DFT results

Ba2ZrTiO6 (space group P4/mmm), -1% biaxial strain in the (001) plane
functional: DFT-PBE
CBM effective mass: 0.64 m_e

trigonal HfMo2ReS8 (space group P3m1)
functional: DFT (LDA)
magnetic moment per atom: 0.00 μB/atom

CrSi2 (space group P6422), -2.4% uniaxial strain along [0001]
functional: DFT-PBEsol
remark: without LO-TO splitting
top zone-centre optical mode: 504 cm^-1
expt.: unstrained CrSi2 (P6422): highest zone-centre phonon 456 cm⁻¹ (single crystal, 295 K, circularly polarised Raman)

trigonal MgO<sub>2</sub>Zn (space group P3m1), +1.5% biaxial strain parallel to (0001), zero out-of-plane strain
functional: GLLB-SC
calculated direct band gap: 3.881 eV
expt.: MgO2Zn (alloy, P63mc): band gap 4.5 eV (film)